Task: estimate the DFT-PBE result for hexagonal Pd2Ge (P-62m).
Answer: volume 15.4 Å³ per atom

Q: What does DFT (LDA) give for cubic ordered GaSb₀.₇₅As₀.₂₅ (P4̄3m)?
A: The volume is 26.4 Å³ per atom.

Q: What does DFT-r2SCAN give for monoclinic NiPtGeSi (P2₁/m)?
A: The volume is 14.3 Å³ per atom.

Q: What does DFT-PBEsol give for monoclinic ordered Sn₀.₂₅Si₀.₇₅O₂ (C2/m)?
A: The volume is 8.9 Å³ per atom.

Task: estimate the MACE-MPA-0 (machine-learned potential) result for cubic rubidium auride (Pm3̄m).
Answer: volume 36.5 Å³ per atom
In the lab, it shows a volume of 34.64 Å³/atom (diffraction).

Q: What does DFT-r2SCAN give for rhombohedral ordered Cd₀.₅Zn₀.₅O (R3m)?
A: The volume is 14.0 Å³ per atom.

Q: What does DFT-PBE give for MnNiSeTe (P3m1)?
A: The volume is 18.8 Å³ per atom.

Q: What does DFT-PBEsol give for rhombohedral ordered Ga₀.₅Al₀.₅Sb (R3m)?
A: The volume is 29.0 Å³ per atom.